Simulation summary

Ga substituting for Si in Mg2SiO4 (space group Fddd) (1 in 4) was studied in AM05, where its theoretical maximum gap around the Fermi energy equals 3.889 eV and its theoretical energy gap between occupied and unoccupied states equals 0.000 eV. As measured, undoped Mg2SiO4 (forsterite, Pnma) has a band gap of 7.8 eV.
Within HSE06, the Hg_Al defect in AuAlS2 (space group C2/c) (12.5% Hg) is found to have a theoretical maximum gap around the Fermi energy of 1.336 eV and a theoretical energy gap between occupied and unoccupied states of 0.000 eV.
Within RS-DDH, SnSSe (space group P63mc) is found to have a theoretical maximum gap around the Fermi energy of 1.516 eV and a theoretical energy gap between occupied and unoccupied states of 1.516 eV. Experimentally, SnSSe (alloy, P-3m1) has a band gap of 1.59 eV (nanostructure, diffuse reflectance).
The Ca_Mg defect in B4 magnesium selenide (1 in 18) was studied in GW (G₀W₀@r2SCAN), where its theoretical maximum gap around the Fermi energy equals 4.285 eV and its theoretical energy gap between occupied and unoccupied states equals 4.285 eV. Experiment gives undoped MgSe (zinc blende, F-43m) a band gap of 4.05 eV (300 K).
cotunnite (plumbous chloride) was studied in LDA, where its theoretical maximum gap around the Fermi energy equals 3.619 eV and its theoretical energy gap between occupied and unoccupied states equals 3.619 eV. When PbCl2 (Pnma) is measured, the band gap is 4.86 eV (probably a direct gap, at an unstated temperature, from optical spectra, on microcrystals embedded in NaCl).
Within HSE06, the Cs_K^{0} defect in CsK2PdF5 (space group P4/mbm) (36-atom cell) is found to have a theoretical maximum gap around the Fermi energy of 4.692 eV and a theoretical energy gap between occupied and unoccupied states of 4.692 eV.
A neutral O vacancy (3-fold site) in KLa2TaO6 (space group R3) (30-atom cell) was studied in r2SCAN+D3(BJ) (remark: doubtful: the cell isn't fully relaxed), where its theoretical maximum gap around the Fermi energy equals 3.005 eV and its theoretical energy gap between occupied and unoccupied states equals 0.508 eV.
The Gd_Cd defect in stannite copper cadmium tin sulphide (1 in 4) was studied in HISS, where its theoretical maximum gap around the Fermi energy equals 1.204 eV and its theoretical energy gap between occupied and unoccupied states equals 0.000 eV. In experiments on undoped Cu2CdSnS4 (stannite, I-42m), the band gap is 1.24 eV (300 K, direct, average or recommended value).
In4P2AsSb (space group P-4m2) was studied in HSE06, where its theoretical maximum gap around the Fermi energy equals 0.500 eV and its theoretical energy gap between occupied and unoccupied states equals 0.500 eV.
Within HSE06, the V_N^{0} defect (site 3 of 5) in Ga2Al3N5 (space group R3m) (40-atom cell) (remark: doubtful: the k-mesh, or the interpolation on it, may be too coarse) is found to have a theoretical maximum gap around the Fermi energy of 2.087 eV, a net spin magnetization integrated over the cell of 0.500 Bohr magnetons and a highest spin magnetic moment among all atomic sites of 0.072 Bohr magnetons. As measured, Ga2Al3N5 (alloy, P63mc) has a band gap of 5.0 eV (film, 10 K, band-edge photoluminescence peak).
Within DD-r2SCANH, chalcopyrite magnesium germanium diarsenide is found to have a theoretical maximum gap around the Fermi energy of 1.736 eV and a theoretical energy gap between occupied and unoccupied states of 1.736 eV.
tin oxalate (space group C2/c) was studied in N12, where its theoretical maximum gap around the Fermi energy equals 2.694 eV and its theoretical energy gap between occupied and unoccupied states equals 2.694 eV.
In7GaTe2Se6 (space group P3m1) was studied in HSE06+D3(BJ), where its theoretical maximum gap around the Fermi energy equals 1.056 eV and its theoretical energy gap between occupied and unoccupied states equals 1.056 eV.
Within HSE06, the Se_i^{0} defect in Zn2SSe (space group Cm) (24-atom cell) is found to have a theoretical maximum gap around the Fermi energy of 2.277 eV and a theoretical energy gap between occupied and unoccupied states of 2.277 eV.
Within PBEsol, the V_O^{0} defect in KAsSeO6 (space group P312) (27-atom cell) is found to have a theoretical maximum gap around the Fermi energy of 2.199 eV and a theoretical energy gap between occupied and unoccupied states of 2.199 eV.
silver indium ditelluride (space group P-4m2) was studied in HSE06, where its theoretical maximum gap around the Fermi energy equals 0.752 eV and its theoretical energy gap between occupied and unoccupied states equals 0.752 eV. Measurements on AgInTe2 (chalcopyrite, I-42d) find a band gap of 0.95 eV (thermal gap at 0 K).